Computed values

| crystal | space group | case | method | remark | result | experimental value |
|---|---|---|---|---|---|---|
| tetragonal Sc$_{2}$YN$_{3}$ | I4/mmm | - | PBE | doubtful: it includes the strain energy of another functional's geometry | heat of formation -1.77 eV per atom | - |
| hexagonal VB$_{2}$ | - | -1.6% [1-100] uniaxial strain | PBEsol | - | near-Fermi-level density of states (DOS, window half-width ≈ 0.2 eV) 0.393 states/eV per atom; average Fermi velocity 5.046 10⁵ m/s; ΔE vs. the undeformed cell 4.048 meV/atom; uniaxial stress σ (positive in tension) -10.81 GPa | - |
| tetragonal Cu$_{2}$CoF$_{4}$ | P4$_{1}$22 | - | r2SCAN | - | magnetic moment 0.00 μB/atom | - |
| rhombohedral CrAl$_{3}$O$_{6}$ | R3 | at 6 gigapascals | PBE | - | magnetic moment 0.30 μB/atom | - |
| trigonal Mn$_{2}$HgSeTe$_{2}$ | P3m1 | lattice fixed to that of Zn$_{2}$HgSeTe$_{2}$ | PBEsol | - | magnetic moment 1.62 μB/atom | - |
| GeSi3O8 | Pmmm | at 5 GPa | GLLB-SC | - | electron band mass 0.48 mₑ | - |
| rhombohedral AuAgZn$_{6}$ | R-3m | - | PBE | - | a-axis lattice constant 4.446 angstrom; c 21.88 angstrom; ρ$_{calc}$ 9.273 g/cm³; avg. NN distance r$_{NN}$ 2.709 angstrom; minimum first-shell distance around Zn 2.698 angstrom; first-shell Zn bond distance (max.) 3.183 angstrom | - |
| rhombohedral Li$_{4}$PdCdGa$_{2}$ | R3m | - | PET-OMAD-S (machine-learned potential) | - | volume 14.8 Å^3/atom | - |
| orthorhombic Sr$_{2}$BiTaO$_{6}$ | Pmm2 | lattice fixed to that of Ba$_{2}$BiTaO$_{6}$ | revPBE | - | calculated energy band gap 2.09 eV | - |
| tetragonal GeY$_{2}$S$_{4}$ | I-4m2 | [001] axis strained by +2.25%, remaining dimensions unchanged | PBE | - | ΔE vs. the undeformed cell 4.004 meV/atom; uniaxial stress σ (positive in tension) 2.395 GPa | - |
| rhombohedral GaBP$_{2}$ | R3m | -1.5% biaxial strain parallel to (0001) | PET-OMat-S+D3(BJ) (machine-learned potential) | without LO-TO splitting | top zone-centre optical mode 725 cm-1 | - |
| trigonal WMoS$_{2}$Se$_{2}$ | P3m1 | [11-20] axis strained by +2%, remaining dimensions unchanged | PBE+D3(BJ) | doubtful | electron band mass 0.56 mₑ | - |
| cubic TiSi | F-43m | at 12 gigapascals | SevenNet-0 (machine-learned potential) | - | volume 20.9 Å^3/atom | - |
| monoclinic MnV$_{2}$O$_{6}$ | - | - | PBEsol | - | ρ$_{calc}$ 4.316 g/cm³; avg. NN distance r$_{NN}$ 1.760 angstrom; a-axis lattice constant 9.258 angstrom; unit cell dimension b 3.493 angstrom; c 6.560 angstrom; interaxial angle β in the conventional cell 113.5 deg | a = 9.301, b = 3.532, c = 6.752 Å (powder XRD, on the paper's own axes) |
| trigonal RuCo$_{2}$Ag | P3m1 | - | LDA | - | magnetic moment 0.72 μB/atom | - |
| trigonal TaNb$_{3}$V$_{2}$N$_{6}$ | P3m1 | +0.75% biaxial strain parallel to (0001) | MACE-MPA-0 (machine-learned potential) | - | ΔE vs. the undeformed cell 2.313 meV/atom; ⟨σ$_{∥}$⟩ (tension positive) 4.749 GPa | - |